DFT results

LDA predicts that alpha-Sn [Fd-3m] has a density of states at the Fermi level of 0.053 states/eV per atom.
GGA-PBE gives Li8VO6 [R-3] (+2.25% biaxial strain in the (0001) plane) a net moment of 0.07 μB per atom.
PBE+D3(BJ) gives LiHg [P-6m2] a density of states within about 0.2 eV of the Fermi level of 0.431 states/eV per atom and a mean Fermi velocity of 9.245 10⁵ m/s.
PBE+D3(BJ) gives SbTaCl8 [P2] a density of 3.401 g/cm³, a mean distance to the nearest neighbour of 2.368 Å, a lattice constant a of 6.227 Å, a lattice constant b of 7.436 Å, a lattice constant c of 6.564 Å and a β of the conventional cell of 109.6 °.
LDA gives PbSiGe2 [P-4m2] a density of states within about 0.2 eV of the Fermi level of 0.085 states/eV per atom.
WC gives In3Pb [Cmmm] (remark: without LO-TO splitting) a top optical phonon of 107 cm⁻¹.
LDA predicts that alpha-silicon nitride has a theoretical band gap of 4.57 eV. In experiments on it, the optical gap is 5.6 eV (powder, diffuse reflectance edge).
LDA predicts that ZnN4H8Br2 [C2/m] (-1% isotropic strain within the (001) plane) has a mean electron mass of 0.57 electron masses.
LDA predicts that TaNb3CP3 [R3m] has a density of states within about 0.2 eV of the Fermi level of 0.552 states/eV per atom.
GGA-PBE gives NiS (nickel monosulfide) [Cmc2_1] a volume of 16.1 Å³ per atom. As measured, NiS (R3m) has a volume of 13.96 Å³/atom (diffraction).
r2SCAN+rVV10 predicts that hexagonal pentatantalum trisilicide (+1% isotropic strain within the (0001) plane) has a density of states within about 0.4 eV of the Fermi level of 0.596 states/eV per atom.
modified Tersoff (force field) gives hexagonal diamond silicon (-2.25% biaxial (0001) strain at constant perpendicular cell length) an energy relative to the unstrained cell of 16.62 meV/atom and a mean in-plane stress, positive in tension of -6.212 GPa.
PW91 predicts that FeCo3S8 [R-3] (+2% isotropic strain within the (0001) plane) has a density of states within about 0.4 eV of the Fermi level of 0.416 states/eV per atom, a spin polarisation near the Fermi level of 64.05 % and a largest spin moment on one atom of 0.876 μB.
GGA-PBEsol predicts that Fe2PtCo [Pmmm] has a volume of 12.2 Å³ per atom.
GGA-PBE gives Tl3AsSe3 (thallium arsenic selenide) [R3m] a volume of 31.4 Å³ per atom. Experimentally, Tl3AsSe3 (R3m) has a volume of 28.50 Å³/atom (diffraction).
GGA-PBEsol predicts that ordered Zn0.5Cd0.5O [P4/mmm] (at a pressure of 12 GPa) has a density of states at the Fermi level of 0.044 states/eV per atom.
PET-OMat-S (machine-learned potential) predicts that WNbMo2 [C2/m] has a lowest optical phonon at the zone centre (negative if imaginary) of 139.0 cm⁻¹.
GGA-PBE gives MoPI [P-6m2] a density of states within about 0.2 eV of the Fermi level of 0.786 states/eV per atom, a spin polarisation near the Fermi level of 56.96 % and a largest spin moment on one atom of 1.479 μB.
PET-MAD-S 1.6 (machine-learned potential) predicts that C15b Laves phase MgCu4Sn (at a pressure of 8 GPa) has a volume of 13.3 Å³ per atom.
GFN1-xTB (tight binding) gives 21R-SiC [R3m] (+1.6% biaxial strain in the (10-10) plane, other dimensions held) a mean electron mass of 0.58 electron masses. Experiment gives unstrained SiC (phase not stated) an electron mass of 0.6 m_e (mean value).
GFN1-xTB (tight binding) predicts that ordered AlSb0.25P0.75 [P-43m] has a bulk modulus of 73 GPa.
LDA (VWN) gives LaSb2FeO6 [R3] a net moment of 0.50 μB per atom.
GGA-PBEsol predicts that La2RuAlO6 [P4/mmm] (at a pressure of 8 GPa) has a density of states within about 0.2 eV of the Fermi level of 0.342 states/eV per atom.
LDA gives HgZnS2 [P3m1] an elastic constant C13 of 53.06 GPa, an elastic constant C33 of 139.4 GPa, an elastic constant C44 of 21.02 GPa, a Poisson's ratio (Hill average) of 0.353, a longitudinal speed of sound in a polycrystal of 4.039 km/s and a transverse speed of sound in a polycrystal of 1.925 km/s.
GGA-PBE predicts that cubic BZO (starting from the Amm2 structure) has a bulk modulus of 148 GPa.
GGA-PBEsol predicts that CdTe (cadmium telluride) (remark: without LO-TO splitting) has a top optical phonon of 143 cm⁻¹. Experimentally, CdTe (F-43m) has a highest zone-centre phonon of 141 cm⁻¹ (Raman scattering).
GGA-PBEsol gives AuAg2Cu2In7 [P2] (-3% biaxial (001) strain at constant perpendicular cell length) a density of states within about 0.4 eV of the Fermi level of 0.351 states/eV per atom and a mean in-plane stress, positive in tension of -6.365 GPa.
GGA-PBEsol gives cubic spinel CuRh2O4 (-1.5% uniaxial deformation along [110]) (remark: doubtful) a mean transverse strain of 0.605 %.
r2SCAN+D4 gives zinc-blende InAs [F-43m] (+2% biaxial strain in the (001) plane) a volume of 28.7 Å³ per atom. In the lab, unstrained InAs (F-43m) shows a volume of 27.79 Å³/atom (diffraction).
PBE+D3(BJ) gives WMoSe6 [Pmma] (at 2 GPa) a volume of 30.0 Å³ per atom.
HSE06@PBE predicts that ZrSnGe3SiN8 [Pm] has a theoretical band gap of 2.58 eV.
r²SCAN predicts that PdAu3Sn [P3m1] has an energy of formation of -0.11 eV per atom.